First-principles data

Within GW (G0W0@r2SCAN), Ba3GeO [Pnma] (+3.6% shear strain between [001] and [100]) is found to have a theoretical smallest direct gap of 0.614 eV. Experimentally, Ba3GeO (Pnma) has an optical gap of 0.58 eV (at an unstated temperature, by diffuse reflectance, on a polycrystal).